DFT results

orthorhombic lanthanum diselenide [Immm]
functional: evGW@r²SCAN
computed band gap: 2.60 eV
experimental value: LaSe2 (P21/c): band gap = 1.06 eV (film, optical transmission)